First-principles data

r²SCAN+rVV10 run on Ti2VAl2 in Amm2 finished: volume = 15 Å3/atom
r²SCAN+D3(BJ) run on V3S5Se in No. 156 finished: volume = 18 Å3/atom
r2SCAN run on K4SnGeSe2Te2 in Pm finished: volume = 38 Å3/atom
HSE06+D3 run on selenious anhydride in No. 26, ε_[010] = +1%, uniaxial finished: volume = 15 Å3/atom [observed: unstrained SeO2 (P42/mbc): volume = 14.65 Å³/atom (173 K, diffraction)]
rVV10 run on ScTlTe3 in Cmc21 finished: volume = 34 Å3/atom
r2SCAN run on RbKCu2O2 in No. 38 finished: volume = 22 Å3/atom
PBEsol run on K2SnSTe2 in No. 156 finished: volume = 32 Å3/atom
r2SCAN run on Cu2ZnGeS3Te in No. 8 finished: volume = 20 Å3/atom
HSE06 run on Nb3Si2 in P4/mbm finished: volume = 16 Å3/atom
TM run on IrPtSn4 in No. 123 finished: volume = 22 Å3/atom
PBEsol run on Sr2MnO3 in Immm finished: volume = 14 Å3/atom
HSE06 run on Ca2PtGaO6 in R-3 finished: volume = 11 Å3/atom